Simulation summary

At the PBEsol level, hexagonal Hg2Th (P63/mmc) shows a DOS near E_F (about ±0.4 eV) of 0.593 states/eV per atom. At the HSE06@PBE level, Al3GaB2P6 (Pm) shows a computed bandgap of 1.6 eV. According to r²SCAN+SOC, orthorhombic VW3(010) surface (Cmmm) (4.4 Å slab) (remark: doubtful: it includes the strain energy of another functional's geometry) has a surface energy of 3.4 J m⁻². According to LDA, monoclinic Ge2S5Sb2 (Cm) has a ΔH_f of -0.3 eV/atom. According to PBE, monoclinic Cl3Li2N3NaSc3(010) surface (Cm) (15.0 Å slab) has a VBM depth below vacuum of 4.7 eV. At the MACE-MPA-0 (machine-learned potential) level, rhombohedral CaHfO6PbZr (R3m) shows a ΔH_f of -3.0 eV/atom. At the revPBE level, the point defect Zr_Ta in orthorhombic O5Ta2 (Cmmm) (1/8 substitution) (remark: doubtful: it includes the strain energy of another functional's geometry) shows an energy of substitution of 0.6 eV. At the PBEsol level, the point defect Va_Ru[0] in rhombohedral CoRu3Y2 (R-3m) (24-atom simulation cell) shows a spin polarization near E_F of -20.03 %. At the PBE level, trigonal Be2BiI(11-20) surface (P3m1) (6.2 Å slab) (remark: doubtful: the cells may differ in a second way, such as a distortion that only some of them made, so their differences needn't come from the stated change) shows a computed direct band gap of 0.241 eV. According to PBE, orthorhombic ordered Zn0.75Cd0.25S0.25Se0.25Te0.5 (Pmm2) has a v_L (polycrystal) of 3.865 km/s, a S-wave velocity of the polycrystalline material of 2.048 km/s and an elastic Debye temperature θ_D of 227.0 K. At the PBE+D4 level, a two-dimensional crystal of rhombohedral BrHg2P (R3m) (2-layer slab) shows a computed bandgap of 0.0 eV. According to PBE, N substituting for S in Ag2S (Cmcm) (1 in 8) (remark: doubtful) has a M_tot per cell of 0.424 μ_B and a maximum atom-resolved spin moment of 0.102 μ_B. According to LDA, L12 PtFe3 (Pm-3m) has a total magnetic moment per atom of 2.0 μ_B/atom. Measurements on it find a saturation moment per atom of 2.24 μB (Cu3Au type, 0 K, ordered state). At the vdW-DF-cx level, Co2AgCu (Cm) shows a computed bandgap of 0.0 eV. According to PET-MAD-S 1.6 (machine-learned potential), monoclinic ordered TiSi0.5Ge0.5 (C2/m) (remark: without LO-TO splitting) has a maximum zone-center phonon frequency (no LO-TO splitting) of 366 1/cm. At the PBEsol+D3(BJ) level, the point defect Va_Te[0] (site 4 of 6) in triclinic ordered BeZn0.5Cd1.5Te3 (P1) (36 atoms per supercell, pure elements as reference) (remark: doubtful: it includes the strain energy of another functional's geometry) shows a formation energy of 3.3 eV. According to r²SCAN, Na2TaNbO6 (R3) has a volume per atom of 12 Å^3/atom. At the PET-MAD-S 1.6 (machine-learned potential) level, the point defect Zn_Al (site 4 of 4) in triclinic Al2InSb3 (P1) (1/8 substitution) shows an energy of substitution of 0.4 eV. At the MACE-MPA-0 (machine-learned potential) level, the point defect Ga_P[0] (site 1 of 2) in rhombohedral ordered GaP0.5As0.5 (R3m) (32 atoms per supercell, pure elements as reference) shows a formation energy of 1.5 eV. At the PBE0@PBE level, the point defect Se_S[0] (site 4 of 4) in trigonal SSeSn (P3m1) (36-atom simulation cell) shows a computed largest energy gap near the Fermi level of 1.693 eV and a computed energy gap between occupied and unoccupied states of 1.693 eV. When SSeSn (alloy, P-3m1) is measured, the band gap is 1.59 eV (nanostructure, diffuse reflectance). According to r²SCAN+D3(BJ), monoclinic PdSe6Ta2 (C2/m) has a DOS near E_F (about ±0.2 eV) of 0.134 states/eV per atom. According to r²SCAN+D3(BJ), a two-dimensional crystal of monoclinic BiSb5Te9 (Cm) (1L nanosheet) has a hole effective mass m_h* harmonically averaged over directions of 0.481 m0. According to PBE, orthorhombic ordered TlGaSeTe0.5S0.5 (Fmm2) (remark: doubtful: it includes the strain energy of another functional's geometry) has a ΔH_f of -0.5 eV/atom. According to MACE-MPA-0 (machine-learned potential), the point defect Ni_Cu[0] in tetragonal Al3CuNi2 (P4mm) (24 atoms per supercell, pure elements as reference) has a formation energy of -0.5 eV.